DFT results

Calculations on monoclinic As3Mo (P2_1/m) with r²SCAN yield an average volume per atom of 19.5 A^3/atom. With r2SCAN+rVV10, we obtain for tetragonal Ba2CuO5Sn (P4/mmm) a magnetic moment of 0.00 μ_B/atom. With r²SCAN, we obtain for orthorhombic Cu2Li6O8Zn3 (Pmm2) a formation enthalpy of -1.60 eV atom⁻¹. Calculations on Rb2LiLuF6 (Fm-3m) with HSE yield a computed direct gap Eg^dir of 9.22 eV. Calculations on triclinic AlCdCl4 (P-1) with r2SCAN+rVV10 yield a density of 2.92 g cm⁻³, an energy above the lowest-energy combination of other phases of 12 meV per atom and a cohesive energy of 3.30 eV atom⁻¹. Calculations on Ca2Zn3SiP2 (P63/mmc) with r²SCAN yield a formation enthalpy of -0.72 eV atom⁻¹. Experiment gives AlH6K2Li (R-3m) a density of 1.571 g/cm³. Calculations on cubic AlH6K2Li with r²SCAN yield a density of 1.67 g cm⁻³, an energy above the lowest-energy combination of other phases of 7 meV per atom and a cohesive energy of 2.45 eV atom⁻¹. Experiment gives AgInTe2 (I-42d) a cohesive energy of 2.68 eV per atom (heat of atomization). Experiment gives AgInTe2 (chalcopyrite, I-42d) a density of 6.12 g/cm³ (X-ray). Calculations on orthorhombic AgInTe2 (Ima2) with r²SCAN yield a density of 5.81 g cm⁻³, an energy above the lowest-energy combination of other phases of 38 meV per atom, a cohesive energy of 2.79 eV atom⁻¹ and a DOS at the Fermi level of 0.04 per eV per atom. With r²SCAN, we obtain for monoclinic AsB4CuS3 (Pm) a formation enthalpy of -0.20 eV atom⁻¹. In experiments on KF·2H2O (Pmc21), the formation enthalpy is -278.11 kcal/mol for KF(H2O)2 (298 K). With GGA-PBE, we obtain for orthorhombic KF·2H2O (Pmc2_1) a formation enthalpy of -1.46 eV atom⁻¹. Calculations on orthorhombic BC2F2LiO4 (Cmcm) with DD-r2SCANH yield a DD-r²SCANH Eg(min. direct) − Eg(fundamental) of 0.16 eV. Calculations on NaAu2P3 (C2/c) (start: r²SCAN) with GW (G₀W₀@r2SCAN) yield a computed bandgap energy of 1.08 eV. Calculations on orthorhombic Cl8CrCs4In (Cmmm) with r2SCAN+U yield a maximum atomic magnetic moment μ_max of 2.97 μB, a μ_0M_s of 0.00 T and an energy gain of the FM state over the most stable alternative spin configuration of -26.8 meV per magnetic atom. Calculations on Gd2LuAlS6 (P21/c) with r²SCAN yield an average volume per atom of 21.2 A^3/atom. With r²SCAN, we obtain for HfTa2B6 (P63/mmc) an average volume per atom of 9.3 A^3/atom. When Fe2O3 (hematite, R-3c) is measured, the density is 5.1 g/cm³ (natural mineral). Calculations on monoclinic Fe2O3 (C2) with r2SCAN+U yield a density of 4.99 g cm⁻³. Calculations on rhombohedral LiP2Se6Y (R3) with HSE yield a computed direct gap Eg^dir of 2.68 eV. Calculations on monoclinic FeO5Re (C2/c) with r2SCAN+U yield a maximum atomic magnetic moment μ_max of 3.69 μB, a μ_0M_s of 0.00 T and an energy gain of the FM state over the most stable alternative spin configuration of -217 meV per magnetic atom. Calculations on cubic MnTa (Pm-3m) with r²SCAN yield a density of 13.87 g cm⁻³, an energy above the lowest-energy combination of other phases of -56 meV per atom, a cohesive energy of 5.72 eV atom⁻¹ and a DOS at the Fermi level of 0.22 per eV per atom. With r2SCANh, we obtain for KZnAs (P63/mmc) a computed direct gap Eg^dir of 1.30 eV and a density of 3.79 g cm⁻³. Experiment gives CdP2Si (I-42d) a smallest direct gap of 2.65 eV (298 K). Calculations on chalcopyrite CdP2Si (start: r²SCAN) with G₀W₀@r2SCAN yield a minimum direct gap from r²SCAN-based G₀W₀ of 2.17 eV and an energy difference between the lowest direct and fundamental quasiparticle gaps (G₀W₀, r²SCAN starting point) of 0.00 eV. Calculations on triclinic Br5Ir2Te (P-1) with r2SCAN+D4 yield a magnetic moment of 0.00 μ_B/atom. Experimentally, Na6O7Si2 (phase not stated) has a formation enthalpy of -3632 kJ/mol (298 K). Calculations on triclinic Na6O7Si2 (P1) with LDA yield a formation enthalpy of -2.41 eV atom⁻¹. With r²SCAN, we obtain for LaCuAu2Si (I4mm) a formation enthalpy of -0.57 eV atom⁻¹. With GW (G₀W₀@r2SCAN), we obtain for monoclinic I7STa3 (Cm) (start: r²SCAN) a computed bandgap energy of 1.24 eV. With r2SCAN+rVV10, we obtain for tetragonal ILaO (P4/nmm) a density of 5.94 g cm⁻³, an energy above the lowest-energy combination of other phases of -183 meV per atom and a cohesive energy of 5.95 eV atom⁻¹. Calculations on CsCoO2 (C2/c) with r2SCAN+U yield a density of 4.56 g cm⁻³ and an energy above the lowest-energy combination of other phases of 97 meV per atom. With HSEsol, we obtain for monoclinic CdK2S4Si (C2) an average volume per atom of 27.2 A^3/atom. When FeO3Tl (Pnma) is measured, the volume is 11.28 Å³/atom (diffraction). Calculations on hexagonal FeO3Tl (P6_3/mmc) with r2SCAN+rVV10 yield an average volume per atom of 12.4 A^3/atom. Calculations on trigonal Cd4Na2S5 (P3m1) with r2SCANh yield an average volume per atom of 23.9 A^3/atom. With HSE, we obtain for orthorhombic CrLuO3 a magnetic moment of 0.00 μ_B/atom. With HSE, we obtain for cubic F6FeTl3 (Fm-3m) a HSE06 band gap reduction on ferromagnetic spin alignment of 0.22 eV and a FM-state bandgap (HSE06) of 3.29 eV.